DFT results

When PrFe4P12 (space group Im-3, no. 204) is calculated with revPBE+D3, the polycrystalline shear modulus G is 131 GPa, the tensile modulus (isotropic) is 317 GPa, the Poisson coefficient ν in the isotropic approximation is 0.206, the C11 is 371 GPa, the C12 is 83.8 GPa and the C13 is 83.8 GPa. We ran r2SCAN+D4 on CsTa3O6(SeO3)2 (space group P-3m1) and found that its unit-cell parameter a is 5.543 Å and its c-axis length is 10.528 Å. In the lab, CsTa3O6(SeO3)2 (P-3m1) shows a = 5.515, c = 10.571 Å (293 K, diffraction). We ran HSE on cubic BaZrO3 (space group Pm-3m, no. 221) and found that its calculated band-gap energy is 4.71 eV. When it is measured, the band gap is 5.0 eV (perovskite, powder, optical spectroscopy). We ran vdW-DF3-opt2 on rock-salt CaO and found that its volume per atom is 13.7 A^3/atom. Experimentally, CaO (Fm-3m) has a volume of 13.92 Å³/atom (298 K, diffraction). When rock-salt CrN (space group Fm-3m, no. 225) is calculated with PBE0, the volume per atom is 8.9 A^3/atom. Experimentally, CrN (Fm-3m) has a volume of 8.92 Å³/atom (diffraction). When Ba5Nb4O15 (space group P-3m1) is calculated with PBE+D3, the unit-cell parameter a is 5.806 Å and the c-axis length is 11.801 Å. As measured, Ba5Nb4O15 (P-3m1) has a = 5.795, c = 11.788 Å (293 K, powder X-ray diffraction). When K2Si4O9 (space group P63/m) is calculated with vdW-DF-cx, the calculated minimum direct band gap is 5.18 eV. We ran rVV10 on C40 CrSi2 (space group P6222, no. 180) and found that its formation energy from the elements is -0.22 eV/atom. Experimentally, it has a formation enthalpy of -23.1 kcal/mol (298 K). When Cs2Hg3I8 (space group Cm, no. 8) (at the r2SCAN+rVV10 geometry) is calculated with DD-r2SCANH with spin-orbit coupling, the calculated band-gap energy is 3.11 eV. We ran DFT-LDA on InGaO3 II and found that its calculated minimum direct band gap is 2.01 eV. Experiment gives InGaO3 (β-Ga2O3 type, C2/m) a band gap of 3.3 eV (approximate). When α-Cr2O3 is calculated with r²SCAN, the formation energy from the elements is -2.45 eV/atom. As measured, Cr2O3 (R-3c) has a formation enthalpy of -1139.7 kJ/mol (298 K). We ran AM05 on kyawthuite (BiSbO4) (space group C2/c, no. 15) and found that its volume per atom is 13.3 A^3/atom. In the lab, it shows a volume of 12.86 Å³/atom (293 K, diffraction).